DFT results

Within rev-vdW-DF2, rhombohedral GeBi₂S₂Te₂ (space group R3̄m, No. 166) is found to have a cell volume per atom of 27.1 Å³/atom.
In2AsP (space group P3m1) (+2% biaxial strain in the (0001) plane) was studied in r²SCAN, where its cell volume per atom equals 27.9 Å³/atom.
Within GFN1-xTB (tight binding), tetragonal AlGa₂P₃ (space group I4̄m2, No. 119) (-0.75% (001) biaxial strain) is found to have a cell volume per atom of 21.9 Å³/atom.
rhombohedral HfMn₃Cs₂F₁₂ (space group R3̄m, No. 166) was studied in PBE+U, where its cell volume per atom equals 19.2 Å³/atom.
Within PET-OMat-S (machine-learned potential), β-FeB (-1.5% (001) biaxial strain) is found to have a cell volume per atom of 7.8 Å³/atom. In experiments on unstrained FeB (Pnma), the volume is 8.23 Å³/atom (300 K, diffraction).
tetragonal Ag₂TmB₂C (space group I4/mmm, No. 139) was studied in PBE, where its cell volume per atom equals 14.0 Å³/atom.
tetragonal Ta₂AgSb₃ (space group P4̄m2, No. 115) was studied in r²SCAN, where its cell volume per atom equals 20.8 Å³/atom.
orthorhombic GeHfO₃ (space group Amm2, No. 38) was studied in PBEsol, where its cell volume per atom equals 13.8 Å³/atom.
Within PBEsol, tetragonal ZrGeO₄ (space group I4̄m2, No. 119) is found to have a cell volume per atom of 12.4 Å³/atom. In the lab, ZrGeO4 (I41/a) shows a volume of 10.41 Å³/atom (diffraction).
rhombohedral AuPd (space group R3̄m, No. 166) (+2.25% (0001) biaxial strain) was studied in revPBE, where its cell volume per atom equals 17.4 Å³/atom.
Within PET-MAD-S 1.6 (machine-learned potential), orthorhombic Ti₂NbHfSi₄ (space group Pmm2, No. 25) (at p = 6 GPa) (remark: doubtful: the cell's symmetry or starting geometry may have kept it from a lower structure) is found to have a cell volume per atom of 14.9 Å³/atom.
Within LDA, trigonal Al₃NPAs (space group P3m1, No. 156) (+1.2% axial strain in the [0001] direction) is found to have a cell volume per atom of 17.3 Å³/atom.